Calculated properties

DFT-PBEsol gives Ag$_3$In$_4$Sb in No. 6 a volume per atom of 23.0 Å3/atom.
DFT-PBEsol predicts that SnO$_2$ in No. 194 has a volume per atom of 28.8 Å3/atom. Experiment gives SnO2 (P42/mnm) a volume of 11.97 Å³/atom (diffraction).
DFT-PBE predicts that half-Heusler ZrCoBi has a volume per atom of 20.1 Å3/atom.
PET-OMAD-S (machine-learned potential) gives SnS$_2$ in No. 227 a volume per atom of 22.9 Å3/atom.